First-principles data

PBEsol run on Sb4SeTe5 (C2/m) (remark: without LO-TO splitting) finished: ω_max(Γ) = 172 1/cm
PBE run on SrMgCuSb2 (P3m1), Te substituting for Sb (next to 1 Cu and 3 Mg), 1 in 12 (remark: doubtful: it includes the strain energy of another functional's geometry) finished: energy of substitution = -1.41 eV
PBE run on Cs2RbTaO8 (I-42m) finished: calculated largest gap near EF = 3.605 eV, calculated energy gap between occupied and unoccupied states = 3.605 eV
LDA run on Al3PAs2 (P3m1), tin-on-aluminum substitution (SnAl) (site 2 of 6), substitution level 1/18 finished: cell length a = 3.958 Å, lattice constant c = 19.42 Å, mean distance between the dopant and its 4 nearest neighbours = 2.616 Å, ΔV_atom/V_atom = 1.291 %
r2SCAN run on Ta3NbC4 (I4/mmm), neutral niobium vacancy defect (VNb), periodic cell with 32 atoms finished: electronic DOS in a window of about ±0.4 eV centered on the Fermi energy = 0.298 states/eV per atom
PBE+D3 run on NaH (I4/mmm), neutral H interstitial, under +0.5% of biaxial strain in the (001) plane, 32-atom cell, H-rich (remark: doubtful: it includes the strain energy of another functional's geometry) finished: energy of formation = 1.88 eV
PBE+D3(BJ) run on 2H-lead iodide (P-3m1) finished: volume = 41.8 Å^3/atom; vs measured: volume 41.79 Å³/atom (diffraction)
PET-OMat-S+D3(BJ) (machine-learned potential) run on Al4PAs3 (Cm), (010) facet, 7.9-Å-thick slab finished: γ_surf = 0.91 J/m^2
PBEsol run on Cs2Tl2Cl3F3 (R3m) finished: volume = 27.2 Å^3/atom
PBE+D3(BJ) run on barium disilicide (P6/mmm) (remark: doubtful: it includes the strain energy of another functional's geometry) finished: ΔEf = -0.33 eV atom⁻¹; vs measured: BaSi2 (Pnma): formation enthalpy -140 kJ/mol (powder, Knudsen effusion vapour pressures)
PBEsol run on GeSb2Te4 (R-3m), (10-11) surface, 11.0 Å film finished: work function φ = 4.41 eV
LDA run on Cd3SSeTe (P3m1), indium-on-cadmium substitution (InCd) (site 6 of 6), substitution level 1/18 (remark: doubtful: the moment doesn't fit the electron count, so bands are partly filled on this k-mesh) finished: total spin moment per cell = 0.580 Bohr magnetons, largest atomic spin magnetic moment = 0.148 Bohr magnetons
LDA run on MnCo (P-6m2), (11-20) facet, 7.3-Å-thick slab (remark: doubtful: it includes the strain energy of another functional's geometry) finished: γ_surf = 4.18 J/m^2
PBEsol run on Al2PN, 2D sheet finished: calculated band gap Eg = 0.86 eV
PBE run on HfTiSn2S8 (C2/m), neutral Hf-on-Sn antisite, 24-atom cell, from the pure elements finished: energy of formation = -3.71 eV
WC run on MnNiTe2 (P-3m1), (10-10) facet, 10.5-Å-thick slab finished: magnetization M = 0.86 Bohr magnetons per atom
SCAN run on InGaSbP (I212121) (remark: doubtful: it includes the strain energy of another functional's geometry) finished: ΔE_mix vs. P-4m2 InGaSb2 and P-4m2 InGaP2 = 31.54 meV per atom
PBE run on cesium tin(IV) iodide double perovskite finished: volume = 48.6 Å^3/atom; vs measured: volume 43.67 Å³/atom (293 K, diffraction)
PBE run on molybdenum diselenide, iron-on-molybdenum substitution (FeMo) in a sheet, 25% Fe doping finished: total spin moment per cell = 2 Bohr magnetons, largest atomic spin magnetic moment = 2.018 Bohr magnetons
PET-MAD-S 1.6+D3(BJ) (machine-learned potential) run on kesterite-type CZTS, lead-on-copper substitution (PbCu) (site 2 of 2), substitution level 1/8 finished: energy of substitution = 1.44 eV
PBE run on InScAl2O6 (P21/c), (010) surface, 7.7 Å film finished: IP = 5.87 eV
PBEsol run on ScBi2GaO6 (R3), Pb substituting for Bi (site 1 of 2), 1 in 8 finished: total spin moment per cell = 0.997 Bohr magnetons, largest atomic spin magnetic moment = 0.197 Bohr magnetons
HSE06@PBE run on MgPbO2 (P4mm) finished: calculated band gap Eg = 2.63 eV
PBE run on rock-salt lead selenide (Fm-3m), bismuth-on-lead substitution (BiPb), substitution level 1/16 finished: cell length a = 6.206 Å, mean distance between the dopant and its 6 nearest neighbours = 3.034 Å, ΔV_atom/V_atom = -0.275 %
PBE+D3(BJ) run on InGaSe2 (R3m), sheet, 3 layers (remark: doubtful) finished: CBM depth below vacuum = 4.92 eV
PBEsol run on hexagonal cesium cadmium bromide, (10-10) facet, 6.6-Å-thick slab finished: CBM depth below vacuum = 2.48 eV
HSEsol run on AlGaMgO4 (R3m), (11-20) surface, 6.3 Å film finished: calculated Eg (direct) = 4.048 eV
PBEsol run on GaBSb2 (P3m1) finished: volume = 22.8 Å^3/atom
optB86b-vdW run on lithium hydroxide (P4/nmm), neutral hydrogen self-interstitial (H(i)), periodic cell with 48 atoms finished: calculated largest gap near EF = 3.906 eV, calculated energy gap between occupied and unoccupied states = 0.000 eV
PBEsol run on chromium diboride, (11-20) thin film, ~7 Å thick finished: cell length a = 2.932 Å, b-axis length = 5.120 Å, average nearest-neighbor distance = 1.865 Å, vertical distance between the top and bottom atoms = 6.069 Å
PBEsol run on ilmenite-type sodium niobate (R-3), (10-11) facet, 13.3-Å-thick slab finished: IP = 6.53 eV
PBEsol run on L12 NbZn3, neutral niobium vacancy defect (VNb), periodic cell with 32 atoms finished: electronic DOS in a window of about ±0.4 eV centered on the Fermi energy = 0.410 states/eV per atom